monoclinic CrFeO₅Pb (space group C2/m, monoclinic)
functional: r2SCAN
largest atomic spin magnetic moment: 3.620 Bohr magnetons

K2Li8TaNbO10 (space group P1), +0.8% biaxial strain in the (010) plane
functional: LDA
a-axis length: 5.742 angstrom
b lattice parameter: 5.794 angstrom
lattice parameter c: 8.075 angstrom
calculated density: 4.115 g/cm^3
mean nearest-neighbour (NN) spacing: 1.958 angstrom
shortest Ta nearest-neighbour distance: 1.876 angstrom

rutile O₂Ti, (001)-plane biaxial strain: -0.75%
functional: GFN1-xTB (tight binding)
theoretical VBM–CBM gap: 1.47 eV
measured: unstrained O2Ti (rutile, P42/mnm): band gap 3.0 eV (bulk)

tetragonal Si₂W, (001)-plane biaxial strain: -3.6%
functional: PBE
mean atomic volume: 12.9 Å³/atom
measured: unstrained Si2W (I4/mmm): volume 13.48 Å³/atom (diffraction)

orthorhombic Fe₂MnNi₆Pt₃ (space group Pmm2, orthorhombic), sheared by +1.5% between the [001] and [100] axes
functional: PBEsol
electronic density of states near the Fermi level (within about 0.4 eV): 0.855 states/eV per atom
spin polarisation in the vicinity of the Fermi level: -30.30 %
largest atomic spin magnetic moment: 3.355 Bohr magnetons
strain-induced change in total energy: 1.180 meV atom⁻¹
shear component of the stress tensor: 2.086 GPa

tetragonal AsMnNa (space group P4/nmm, tetragonal), sheared by +4.5% between the [110] and [001] axes
functional: MACE-MPA-0 (machine-learned potential)
remark: doubtful: it relaxed to a cell whose proportions differ from the given one's by over 8%
strain-induced change in total energy: 2.829 meV atom⁻¹
shear component of the stress tensor: 1.049 GPa

hexagonal Al₄As₃B₄N₄P (space group P6̄m2, hexagonal), (0001)-plane biaxial strain: +4.5%
functional: PBE+D3(BJ)
mean atomic volume: 15.9 Å³/atom

orthorhombic Fe₂MnNi₂Pt₃ (space group Pmm2, orthorhombic)
functional: PBEsol
remark: not the ground state
net spin moment: 1.45 Bohr magnetons per atom

cubic W (space group Fm3̄m, cubic)
functional: PBEsol
electronic density of states near the Fermi level (within about 0.2 eV): 1.254 states/eV per atom

antifluorite Li₂S (space group Fm3̄m, cubic), (001)-plane biaxial strain: -2%
functional: AM05
strain-induced change in total energy: 3.729 meV atom⁻¹
direction-averaged in-plane stress σip (positive for tension): -1.980 GPa

hexagonal Co₂In₉K (space group P6/mmm, hexagonal), pressurized to 0.5 GPa
functional: PBE
remark: without LO-TO splitting
maximum zone-center phonon frequency (no LO-TO splitting): 244 cm⁻¹

rhombohedral Co₄GeSi₃ (space group R3, rhombohedral), (0001)-plane biaxial strain: -1.5%
functional: GFN1-xTB (tight binding)
strain-induced change in total energy: 4.332 meV atom⁻¹
direction-averaged in-plane stress σip (positive for tension): -4.151 GPa

monoclinic Cd₄Pb₄S₇Se (space group Cm, monoclinic)
functional: PBEsol
theoretical VBM–CBM gap: 1.28 eV

tetragonal InLiSe₂ (space group I4/mcm, tetragonal)
functional: PW91
mean atomic volume: 24.6 Å³/atom

L12 Mg₃Sn
functional: PBE
remark: without LO-TO splitting
maximum zone-center phonon frequency (no LO-TO splitting): 232 cm⁻¹

trigonal MoS₈VW₂ (space group P3m1, trigonal)
functional: LDA
electronic density of states near the Fermi level (within about 0.4 eV): 0.209 states/eV per atom
largest atomic spin magnetic moment: 0.000 Bohr magnetons

AlNO4 (space group P3121)
functional: MACE-MPA-0 (machine-learned potential)
formation energy: -1.11 eV atom⁻¹

cubic Br₁₂CdCs₄Pb₃ (space group Im3̄m, cubic), (001)-plane biaxial strain: -1.2%
functional: PBEsol
strain-induced change in total energy: 2.237 meV atom⁻¹
direction-averaged in-plane stress σip (positive for tension): -0.748 GPa

tetragonal As₂MgO₆ (space group P4̄2₁m, tetragonal)
functional: MACE-MPA-0 (machine-learned potential)
lowest zone-centre optic mode frequency (negative when imaginary): 113.8 cm⁻¹

trigonal Ge₂S₅SbSc (space group P3m1, trigonal)
functional: HSE06
theoretical lowest direct band-gap energy E_dir: 1.083 eV

rhombohedral Mn₄PbSeTe₄ (space group R3m, rhombohedral)
functional: LDA
net spin moment: 1.95 Bohr magnetons per atom

NiAs-type MgTe (space group P63/mmc), +1% biaxial strain in the (10-10) plane
functional: PBEsol
lattice parameter c: 6.875 angstrom
calculated density: 4.838 g/cm^3
mean nearest-neighbour (NN) spacing: 2.951 angstrom
shortest Te nearest-neighbour distance: 2.951 angstrom
longest Te–neighbour distance in the first coordination sphere: 2.972 angstrom
strain perpendicular to the (101̄0) plane: -0.802 %
measured: unstrained MgTe (wurtzite, P63mc): density 3.85 g/cm³

orthorhombic Al₂Nb₃Ta₃ (space group Pmm2, orthorhombic)
functional: r2SCAN
electronic density of states near the Fermi level (within about 0.2 eV): 1.290 states/eV per atom

face-centered cubic Rh
functional: PW91
mean atomic volume: 14.1 Å³/atom
measured: volume 13.75 Å³/atom (diffraction)